First-principles data

compound; space group; case; functional; remark; result; experimental value
RhIn3; P42/mnm; under 4 GPa; r²SCAN; -; "lattice constant a 6.964 Å; lattice constant c 7.044 Å; density 8.699 g/cm³; mean distance to the nearest neighbour 2.631 Å; shortest distance from In to its first shell of neighbours 2.629 Å; longest distance from In to its first shell of neighbours 2.739 Å"; RhIn3 (P42/mnm) at ambient pressure: a = 6.983, c = 7.111 Å (single crystal, single-crystal XRD)
C16H12N2O8PtS4; P-1; at 4 GPa; r2SCAN+rVV10; -; mean electron effective mass 1.05 m_e; -
La3HgO; Pm-3m; -; MACE-MPA-0 (machine-learned potential); without LO-TO splitting; highest zone-center phonon frequency 225 cm-1; -
Fe13CoIr2; P4/mmm; -; r²SCAN; -; formation energy -0.1 eV/atom; -
KInS2; Pna21; +1% biaxial strain parallel to (100); PBEsol; -; calculated smallest direct gap 2.009 eV; -
Ag2CuF4; Cmce; -0.5% biaxial strain in the (001) plane; r²SCAN; -; volume 15 Å³/atom; -
Ta2Cr; I4/mmm; under uniaxial strain of +0.5% in the [110] direction; MACE-MPA-0 (machine-learned potential); -; "energy relative to the unstrained cell 0.248 meV/atom; uniaxial stress, positive in tension 0.994 GPa"; -
ZrNi2Ge; P63/mmc; -; PBEsol; -; density of states within about 0.2 eV of the Fermi level 0.703 states/eV per atom; -
WMo2S6; -; free-standing 2D crystal, ε_biax = +3% in plane; PBEsol; -; mean electron effective mass 0.34 m_e; -
C5H3BrN2O2; P1; under 4 GPa; r2SCAN+D3(BJ)-ATM; -; mean electron effective mass 1.70 m_e; -
Hf3Bi2Sb; Cmcm; -; MACE-MPA-0 (machine-learned potential); -; formation energy -0.3 eV/atom; -
C4S6; P21/c; -; CAM-B3LYP; -; calculated smallest direct gap 5.159 eV; -